Calculated properties

AgScGeS4 [I-4] by PET-OMAD-S (machine-learned potential) -> cell volume per atom 24 A^3/atom
Bi4Al3N7 [R3m] by PBEsol -> cell volume per atom 13 A^3/atom
Zr3Ti3Te4 [Amm2] by HSE06+D3(BJ) -> cell volume per atom 22 A^3/atom
cubic zinc telluride by r²SCAN+D3(BJ)+SOC -> cell volume per atom 28 A^3/atom [measured: volume 28.08 Å³/atom (diffraction)]
FeCu$_2$Ga$_4$ [I4/mmm] by r2SCAN -> cell volume per atom 14 A^3/atom
Ta2Si [I4/mcm], -1.2% uniaxial strain along [100] by HISS -> cell volume per atom 16 A^3/atom
Pb$_5$S$_2$Se$_2$Te [R3m] by MACE-MPA-0 (machine-learned potential) -> cell volume per atom 30 A^3/atom
Ag$_4$TiTe$_4$ [I-42m], (110) in-plane biaxial strain of -4.5% by PET-OMAD-S+D3(BJ) (machine-learned potential) -> cell volume per atom 26 A^3/atom
Hg5S4Se [R3m] by HSE06 -> cell volume per atom 27 A^3/atom
GeIBr2 [C2/m], at 4 GPa by r²SCAN+D3(BJ) -> cell volume per atom 30 A^3/atom
Ba8Sb3P [Amm2] by r²SCAN+SOC -> cell volume per atom 42 A^3/atom
LaGaTe$_2$ [Pmc2$_1$] by HSE06 -> cell volume per atom 29 A^3/atom
MgCdInBi [Pmmm], -1.6% axial strain in the [001] direction by vdW-DF-C09 -> cell volume per atom 25 A^3/atom
ZrNbGe [I4/mmm] by PET-OMat-S (machine-learned potential) -> cell volume per atom 19 A^3/atom
FeIr$_5$ [Cmmm] by r2SCAN -> cell volume per atom 14 A^3/atom
body-centered cubic columbium, -1.5% axial strain in the [001] direction by r2SCAN -> cell volume per atom 18 A^3/atom [measured: unstrained Nb (Im-3m): volume 17.98 Å³/atom (diffraction)]
TaTi$_3$Au$_2$ [Amm2] by HISS -> cell volume per atom 17 A^3/atom
PbMg$_3$SSe$_3$ [Pmm2] by r2SCAN -> cell volume per atom 28 A^3/atom
K3ScV2O8 [P-3m1] by PET-MAD-S 1.6+D3(BJ) (machine-learned potential) -> cell volume per atom 15 A^3/atom [measured: volume 15.36 Å³/atom (293 K, diffraction)]
Ta$_4$AuIn$_3$ [P4/mmm] by vdW-DF2 -> cell volume per atom 21 A^3/atom
ScAl2Ga2N5 [R3m] by SevenNet-l3i5 (machine-learned potential) -> cell volume per atom 12 A^3/atom
ZrWSn2S8 [C2/m] by BEEF-vdW -> cell volume per atom 24 A^3/atom
Mg$_4$LaZn$_3$ [P4/mmm] by PBEsol -> cell volume per atom 22 A^3/atom
YCu$_3$P$_2$ [P-3m1] by r2SCAN -> cell volume per atom 15 A^3/atom
cubic perovskite barium metasilicate [Pm-3m] by LDA -> cell volume per atom 10 A^3/atom
SnSi3 [Pmmn], -2.25% biaxial strain in the (010) plane by r2SCAN -> cell volume per atom 23 A^3/atom
Ge5SSe2Te2 [R3m] by PBEsol -> cell volume per atom 23 A^3/atom
RhPSe [P2$_1$3] by r2SCAN -> cell volume per atom 16 A^3/atom
Ta$_4$W$_2$Ti$_3$ [P-3m1] by PBEsol -> cell volume per atom 17 A^3/atom
Ta2WO8 [Cm] by HSE06 -> cell volume per atom 14 A^3/atom
MgCuTeF [P4/nmm] by PET-MAD-S 1.6 (machine-learned potential) -> cell volume per atom 17 A^3/atom
CaAu$_2$P [Cm] by HISS -> cell volume per atom 22 A^3/atom